Calculated properties

When Zr2Co2Al (P4/mbm) is calculated with r2SCAN, the principal component of the electric field gradient at the zirconium site is 6.34 ×10²¹ V/m², the electric field gradient asymmetry η at the zirconium nucleus is 0.18, the magnitude of the Zr quadrupole coupling constant is 27.0 MHz, the highest-frequency Zr NQR line is 8.04 MHz, the principal component of the electric field gradient at the cobalt site is 3.51 ×10²¹ V/m² and the electric field gradient asymmetry η at the cobalt nucleus is 1.
We ran r2SCAN on Nb₅TaSb₂ (P4̄m2) and found that its plasma frequency is 2.36 eV, its rms band velocity at the Fermi level is 3.51 ×10⁵ m/s, its figure of merit ρ0λ is 32.5 ×10⁻¹⁶ Ω m², its ħω_p,min is 2.33 eV, its Drude plasma energy (maximum over directions) is 2.37 eV and its resistivity × MFP along the best axis is 32.0 ×10⁻¹⁶ Ω m².
When C₁₃H₁₁ClN₂O₇ (P1̄) is calculated with r2SCAN+rVV10, the heat of formation is -0.12 eV atom⁻¹.
When VFeCoIr (Pmmm) is calculated with r2SCAN, the elastic stiffness constant C11 is 291 GPa, the elastic stiffness constant C12 is 186 GPa, the elastic stiffness constant C13 is 168 GPa, the elastic stiffness constant C22 is 306 GPa, the elastic stiffness constant C23 is 139 GPa and the elastic stiffness constant C33 is 284 GPa.
Measurements on CuInS2 (I-42d) find an electron mass of 0.16 m_e. We ran r2SCAN on copper indium disulfide (CuInS₂) (Pna2₁) and found that its electron band mass is 0.11 mₑ.
We ran r2SCAN+U on AlNiNa₂O₄ (P2/m) and found that its magnetization is 0.15 T.
We ran r2SCAN+rVV10 on CsYBeSe3 (Cmcm) and found that its hole effective mass along [100] is 0.26 mₑ, its effective mass of holes in the c direction is 2.9 mₑ and its hole effective mass along the b axis is 5.2 mₑ.
When NpRbCsBr₆ (P3̄1c) is calculated with r2SCAN+U, the mean Bader basin volume V_Bader of Cs is 40.8 Å3, the mean Bader basin volume V_Bader of Rb is 30.2 Å3, the mean Bader basin volume V_Bader of Np is 19.6 Å3 and the mean Bader basin volume V_Bader of Br is 43.6 Å3.
When PuCs₂Cl₄F₂ (C2/m) is calculated with r2SCAN+rVV10 shifted to the HSE06 gap, the direct-transition absorption onset at α = 1 × 10⁴ cm⁻¹ is 3.33 eV, the calculated absorption onset relative to the band gap is 0.18 eV, the direct-transition absorption onset at α = 10 × 10⁴ cm⁻¹ is 5.86 eV, the 589 nm absorption coefficient due to k-conserving transitions is 0.00 per μm and the maximum theoretical PV efficiency for a 0.5-micrometer-thick absorber (direct absorption only) is 0.9 %.
When PaBaRb₂Se₄ (P2/m) is calculated with r2SCAN+rVV10, the electron band mass is 7.50 mₑ.
When Pd₂Gd₃ (P2₁/c) is calculated with r2SCAN, the heat of formation is -0.66 eV atom⁻¹.
We ran r2SCAN on Al₂CuMn (P4/mmm) and found that its bulk resistivity times mean free path along the axis where the product is largest is 14.8 ×10⁻¹⁶ Ω m².
When Ba₅SiBi₂ (Pnma) is calculated with r2SCAN+rVV10, the volume per atom is 41.7 Å³/atom.
When Ca5Ag2Au2 (Cmce) is calculated with r2SCAN, the volume per atom is 27.3 Å³/atom.
When YEuLiS₃ (C2/m) is calculated with HSE06, the calculated E_gap is 0.88 eV.
When AuCeKTe₃ (P2₁/m) is calculated with HSE06, the calculated E_gap is 0.00 eV.